Computed values

formula; space group; system; method; remark; result; experimental value
monoclinic Tc2ULa2; C2/c; -; r2SCAN+rVV10; -; formation energy -0.1 eV/atom; -
orthorhombic CCl2F2 (dichlorodifluoromethane); Fdd2; -; BSE on r2SCAN; -; "linear dichroism of the C K edge 20.70 Mb; depth of the C K edge's first peak under the conduction band by the Bethe-Salpeter equation 5.4 eV"; -
Bi2ScS4Br; C2/m; -; r2SCAN+rVV10; -; "density 5.82 g/cm³; energy above competing phases 1 meV/atom; cohesive energy 3.97 eV/atom"; -
orthorhombic ZnCd3O4; Pmn21; -; r²SCAN; -; "density 6.45 g/cm³; energy above competing phases 62 meV/atom; cohesive energy 3.30 eV/atom"; -
orthorhombic AlYC; Cmcm; -; r2SCAN with the coupling to phonons; -; Sommerfeld coefficient γ in r2SCAN 1.01 mJ/(mol K²); -
orthorhombic SnLi2SeS2; Cmc21; (110) facet; r2SCAN+rVV10; -; surface energy 0.5 J/m2; -
hexagonal BaGa2O4 (barium gallate); P63; -; HSE06; -; volume 16 Å³/atom; -
tetragonal Hg2GeSe4; I-4; -; r2SCANh; -; volume 27 Å³/atom; volume 25.87 Å³/atom (150 K, diffraction)
triclinic TiBiO4; P-1; -; r²SCAN; -; lattice thermal conductivity in its best direction at 300 K by the Boltzmann equation in r2SCAN 3.29 W/(m K); -
orthorhombic Pt8Sr2P; Amm2; (131) facet; r²SCAN; -; surface energy 1.4 J/m2; -
monoclinic Sr2CN2Cl2; C2/m; -; r²SCAN; -; "density 3.20 g/cm³; energy above competing phases -38 meV/atom; cohesive energy 5.16 eV/atom"; -
monoclinic Ta2NiZn2O8; C2/c; -; r²SCAN; the magnetic order is undecided; "largest atomic moment 1.66 μB; magnetisation 0.16 T; lead of parallel spins over the best other order 0.0 meV per magnetic atom"; -
orthorhombic CuSr2Si3; Fmmm; -; r²SCAN; -; "product of λ and the phonons' mean square energy in r2SCAN, with any correction for spin-orbit coupling 79 meV²; logarithmic mean energy of the phonons that couple in r2SCAN, with any correction for spin-orbit coupling 22.0 meV"; -
tetragonal TiMg2Sc2; I4/mmm; -; r²SCAN; -; "largest atomic moment 1.11 μB; magnetisation 0.00 T; size of the spin polarisation at Fermi level 0.00 %; lead of parallel spins over the best other order -110 meV per magnetic atom"; -
hexagonal Pd2Ge; -; -; r²SCAN; -; "phonon-limited resistivity at 300 K along the best direction in r2SCAN 14.08 μΩ cm; ratio of the highest to the lowest resistivity by direction in r2SCAN 1.30; phonon-limited resistivity at 77 K by Ziman's formula in r2SCAN 3.46 μΩ cm; rise of the phonon-limited resistivity with temperature at 300 K in r2SCAN 0.346 % per K; Drude lifetime of the electrons at 300 K in r2SCAN 12.3 fs; plasma energy in r2SCAN 4.89 eV"; -
monoclinic Au2PtMgO4; P2/m; -; HSE06; -; volume 13 Å³/atom; -
tetragonal In5PdLa; P4/mmm; (100) facet; r2SCAN+rVV10; -; surface energy 1.0 J/m2; -
tetragonal AuRh2Th; P4/mmm; -; Eliashberg theory (on r2SCAN's linear response, with PBEsol's spin-orbit correction); -; "Sommerfeld coefficient γ in r2SCAN, with any correction for spin-orbit coupling 7.03 mJ/(mol K²); superconducting temperature by anisotropic Eliashberg theory in r2SCAN, with any correction for spin-orbit coupling 0.0 K; electron-phonon coupling λ in r2SCAN, with any correction for spin-orbit coupling 0.26; superconducting temperature by isotropic Eliashberg theory in r2SCAN, with any correction for spin-orbit coupling 0.0 K; product of λ and the phonons' mean square energy 45.7 meV²; logarithmic mean energy of the phonons that couple in r2SCAN, with any correction for spin-orbit coupling 11.9 meV"; -
monoclinic Na3BP2; P21/c; -; strained cells' levels (r2SCAN, without spin-orbit coupling); -; holes' deformation potential 1.4 eV; -
cubic Bi2La2O7; Fd-3m; -; r²SCAN; -; volume 16 Å³/atom; -
orthorhombic Sc2GeS4; Pnma; -; HSE06; without LO-TO splitting; highest zone-center phonon 381 cm-1; -
Ti2VO4; Fdd2; -; r2SCAN+U; without scattering by spins; "lattice thermal conductivity along a at 300 K by the Boltzmann equation in r2SCAN+U 9.64 W/(m K); lattice thermal conductivity along b at 300 K by the Boltzmann equation in r2SCAN+U 8.40 W/(m K); lattice thermal conductivity along c at 300 K by the Boltzmann equation in r2SCAN+U 12.83 W/(m K); lattice thermal conductivity in its best direction at 300 K by the Boltzmann equation in r2SCAN+U 12.83 W/(m K); mean lattice thermal conductivity with one isotope of each element at 300 K by the Boltzmann equation in r2SCAN+U 10.35 W/(m K)"; -
BaAu2S2; I41/amd; -; HSE06; -; "calculated least direct gap 2.56 eV; calculated band gap with spin-orbit coupling 2.46 eV"; optical gap 2.49 eV (at an unstated temperature)
orthorhombic In4PtSr; Cmcm; (100) facet; r2SCAN+rVV10; -; surface energy 1.0 J/m2; -
α-Ga2O3; R-3c; -; HSE06; -; static dielectric constant 14; Ga2O3 (alpha, corundum, R-3c): static permittivity 12.14 (film, in the basal plane, 300 K, infrared ellipsometry with LST relation)
spinel manganese ferrite; -; -; r2SCAN+U; -; "share of the positive part of the expansion at 300 K that modes with a negative Grüneisen parameter cancel, by r2SCAN+U 6 %; mean linear thermal expansion at 300 K in the full quasi-harmonic approximation by r2SCAN+U 6.5 10⁻⁶/K; highest thermal expansion in any direction at 300 K by r2SCAN+U 6.4 10⁻⁶/K; lowest thermal expansion in any direction at 300 K by r2SCAN+U 6.4 10⁻⁶/K; thermal expansion along the least expanding axis at 300 K by r2SCAN+U 6.4 10⁻⁶/K"; linear thermal expansion coefficient 12.5 10⁻⁶/K (spinel, mean value)
stannite CdCu2SiTe4; -; -; DD-r2SCANH with spin-orbit coupling; -; calculated band gap 1.1 eV; -
Nd6TaO12; P-1; -; r²SCAN; 4f moments left out; largest atomic moment 0.43 μB; -
hexagonal NbInS2; P-6m2; (0001) facet; r²SCAN; -; surface energy 0.1 J/m2; -
monoclinic SnCdK2O4; C2; -; r2SCAN+rVV10; -; bulk modulus 43 GPa; -
YSb3S6; P21/m; -; r2SCAN+rVV10; -; "shear modulus 20 GPa; Young's modulus 51 GPa"; -
orthorhombic Hf4N; Cmce; (041) facet; r2SCAN+rVV10; -; surface energy 2.4 J/m2; -